Calculated properties

Crystal; Symmetry; Case; Theory; Remark; Result; experiment
InGaSeTe; Fmmm; -; PET-OMat-S (machine-learned potential); -; average volume per atom 29.4 Å^3/atom; -
BaZnAsF; P4/nmm; uniaxially strained by -2.4% along [100]; PET-OMAD-S+D3(BJ) (machine-learned potential); -; "elastic strain energy 3.426 meV per atom; uniaxial stress (+ tensile, − compressive) -2.282 GPa"; -
La2FeScO6; R-3; uniaxial strain ∥ [0001]: +3%, transverse dimensions constant; WC; -; total magnetic moment per atom 0.50 Bohr magnetons per atom; -
TiVSi4; Amm2; uniaxially strained by +3% along [001]; PBE; -; "lattice constant a 3.555 Å; unit-cell parameter b 3.471 Å; cell length c 13.66 Å; crystallographic density D_x 4.161 g/cc; average distance from each atom to its closest neighbor 2.484 Å; min. Si–1NN distance 2.402 Å"; -
AuAgAl; R3m; -; PET-OMAD-S (machine-learned potential); -; minimum optical phonon frequency ω_min at the Γ point (imaginary modes negative) 64.31 cm^-1; -
WMo2N3; P-6m2; -; r2SCAN; -; "lattice constant a 2.849 Å; cell length c 17.15 Å; crystallographic density D_x 11.51 g/cc; average distance from each atom to its closest neighbor 2.169 Å"; -
GeSi7C8; Cm; in the SnSi7C8 lattice; TPSS; doubtful; m_e* 0.34 m0; -
Zr2Co2In; P4/mbm; +3% uniaxial strain along [100]; PBEsol; -; "elastic strain energy 5.736 meV per atom; uniaxial stress (+ tensile, − compressive) 3.618 GPa"; -
Co3Pd; P-6m2; -; EAM (force field); without LO-TO splitting; highest optical phonon frequency at Γ 301 cm^-1; -
Ti3GeO8; Cm; -; MACE-MPA-0+D3(BJ) (machine-learned potential); -; formation enthalpy -2.86 eV/atom; -
BaPbSn2O6; P4/mmm; uniaxially strained by +0.5% along [001]; r2SCAN; -; "lattice constant a 4.104 Å; cell length c 8.252 Å; crystallographic density D_x 8.098 g/cc; average distance from each atom to its closest neighbor 2.222 Å; min. O–1NN distance 2.043 Å; maximum first-shell bond length around oxygen 2.083 Å"; -
Nb4VSe8; P6_3/mmc; -; HSE06; -; total magnetic moment per atom 0.15 Bohr magnetons per atom; -
Cs4MgAs2Cl12; R-3m; -; PBEsol; -; formation enthalpy -1.55 eV/atom; -
high-temperature hexagonal caesium copper trichloride; P6_3/mmc; -; LDA; doubtful: the smearing may have much effect on the result; "average DOS within approximately ±0.2 eV of the Fermi level 0.897 states/eV per atom; spin polarization near the Fermi level -85.29 %; largest local magnetic moment (spin contribution) 0.488 μB"; CsCuCl3 (phase not stated): ordered moment = 0.58 μB (for Cu, 4.2 K, neutron diffraction)
Ba2ZrPbO6; I4/m; -; rev-vdW-DF2; doubtful; reciprocal of the direction-averaged inverse hole effective mass 1.491 m0; -
PtPd2; Fmmm; -; PBEsol; doubtful; average DOS within approximately ±0.4 eV of the Fermi level 1.559 states/eV per atom; -
TaWTiN3; P-62c; -; MACE-MPA-0 (machine-learned potential); -; average volume per atom 10.5 Å^3/atom; -
hcp Hf; P63/mmc; -; r2SCAN; -; average volume per atom 22.4 Å^3/atom; volume = 22.38 Å³/atom (diffraction)
ZrWO5; Pmm2; at 5 GPa; PBE; -; m_e* 0.65 m0; -
wurtzite cadmium(II) selenide; -; biaxially strained by +1.2% in the (0001) plane; PBE+D3(BJ); -; "reciprocal of the direction-averaged inverse hole effective mass 0.198 m0; elastic strain energy 1.871 meV per atom; mean in-plane normal stress in the tension-positive convention 0.941 GPa"; unstrained CdSe (P63mc): hole mass = 0.6 m_e (density-of-states)
TaNbN2; P-6m2; on the lattice of TaVN2; PBE; -; "average distance from each atom to its closest neighbor 2.159 Å; average of the 6 shortest interatomic distances from the Nb site 2.161 Å"; -
La2ScAlO6; P4/mmm; -; PBEsol; -; "lattice constant a 3.920 Å; cell length c 7.717 Å; crystallographic density D_x 6.242 g/cc; average distance from each atom to its closest neighbor 2.065 Å"; -
Ga2SeS; P-3m1; -; PBE+D3(BJ); -; average volume per atom 23.0 Å^3/atom; -
B1 hafnium(III) nitride; -; (001) plane strained biaxially by +2.4%, remaining dimensions unchanged; optB88-vdW; -; minimum optical phonon frequency ω_min at the Γ point (imaginary modes negative) 428.4 cm^-1; -